First-principles data

| compound | symmetry | system | method | remark | result | lab value |
|---|---|---|---|---|---|---|
| Pb3ZrTi2O9 | Pmm2 | - | r2SCAN | - | cell length a 3.979 Å; unit-cell edge length b 11.83 Å; density 7.777 g/cm³; avg. NN distance r_NN 2.024 Å; min. Pb–1NN distance 2.482 Å; longest Pb–neighbour distance in the first coordination sphere 2.907 Å | - |
| ordered InSe0.25S0.75 | P1 | -1.5% isotropic strain within the (001) plane | r2SCAN+D3(BJ) | - | cell length a 5.955 Å; unit-cell edge length b 5.964 Å; cell length c 6.153 Å; density 5.489 g/cm³; avg. NN distance r_NN 2.570 Å; min. Se–1NN distance 2.660 Å | - |
| Co4NiGe | P-6m2 | at a pressure of 5 GPa | r2SCAN | - | cell length a 3.957 Å; cell length c 4.872 Å; density 9.224 g/cm³; avg. NN distance r_NN 2.309 Å; min. Co–1NN distance 2.285 Å; longest Co–neighbour distance in the first coordination sphere 2.608 Å | - |
| Sb4OSe4Te | Cm | - | PBE+D3(BJ) | - | cell length a 19.73 Å; unit-cell edge length b 3.968 Å; cell length c 6.807 Å; density 5.957 g/cm³; avg. NN distance r_NN 2.639 Å; conventional unit cell angle β 97.97 degrees | - |
| InGaAlP3 | P3m1 | - | PBE | - | cell length a 3.998 Å; cell length c 9.836 Å; density 3.713 g/cm³; avg. NN distance r_NN 2.412 Å; min. Al–1NN distance 2.368 Å; longest Al–neighbour distance in the first coordination sphere 2.424 Å | - |
| VNbS4 | Cmmm | at 8 GPa | PBEsol | - | cell length a 8.068 Å; unit-cell edge length b 8.128 Å; cell length c 3.138 Å; density 4.391 g/cm³; avg. NN distance r_NN 2.285 Å; min. Nb–1NN distance 2.368 Å | - |
| β-lutetium disilicate | - | - | PBEsol | - | cell length a 6.736 Å; unit-cell edge length b 8.820 Å; cell length c 4.734 Å; density 6.256 g/cm³; avg. NN distance r_NN 1.736 Å; conventional unit cell angle β 102.1 degrees | a = 6.762, b = 8.835, c = 4.711 Å (293 K, X-ray diffraction, on the paper's own axes), density 6.23 g/cm³ (thortveitite type, monoclinic) |
| BaSrFeBiO6 | F-43m | at 4 GPa | PBEsol | not the ground state | cell length a 8.103 Å; density 7.312 g/cm³; avg. NN distance r_NN 2.091 Å; min. Sr–1NN distance 2.870 Å; longest Sr–neighbour distance in the first coordination sphere 2.870 Å; relative volume variation -2.751 % | - |
| TaTiSi2 | Cmmm | +1.6% isotropic strain within the (010) plane | LDA | - | cell length a 3.566 Å; unit-cell edge length b 4.390 Å; cell length c 7.564 Å; density 7.994 g/cm³; avg. NN distance r_NN 2.581 Å; min. Si–1NN distance 2.563 Å | - |
| FeVOF5 | P31 | - | PBE+U | - | cell length a 5.315 Å; cell length c 13.42 Å | - |
| Na2Li2V5O12 | P-3 | - | PBE+U | - | cell length a 5.256 Å; cell length c 9.449 Å | - |
| Tl2PbZnBr6 | P4/mmm | at a pressure of 1.5 GPa | PBE | - | cell length a 5.650 Å; cell length c 10.74 Å; density 5.623 g/cm³; avg. NN distance r_NN 2.849 Å; ⟨d⟩ from the Tl site to its 12 NNs 3.942 Å | - |
| Sn4S7Te | R3m | -1% biaxial strain in the (0001) plane | PBEsol | - | cell length a 7.430 Å; cell length c 17.97 Å; density 4.795 g/cm³; avg. NN distance r_NN 2.596 Å; min. Sn–1NN distance 2.566 Å; longest Sn–neighbour distance in the first coordination sphere 2.862 Å | - |
| ordered Na0.5Li0.5S | P63/mmc | +1.5% isotropic strain within the (0001) plane | PBE | - | cell length a 4.243 Å; cell length c 10.44 Å; density 1.918 g/cm³; avg. NN distance r_NN 2.466 Å; min. Li–1NN distance 2.675 Å; longest Li–neighbour distance in the first coordination sphere 2.675 Å | - |
| Li2AgAl3O6 | C2/m | -0.8% isotropic strain within the (001) plane | PBE | - | cell length a 10.57 Å; unit-cell edge length b 2.851 Å; cell length c 8.607 Å; density 4.399 g/cm³; avg. NN distance r_NN 1.997 Å; min. Al–1NN distance 1.881 Å | - |
| In3Al4P3As4 | R3m | +1.6% isotropic strain within the (0001) plane | PBEsol | - | cell length a 4.139 Å; cell length c 69.41 Å; density 4.088 g/cm³; avg. NN distance r_NN 2.490 Å; min. In–1NN distance 2.536 Å; longest In–neighbour distance in the first coordination sphere 2.583 Å | - |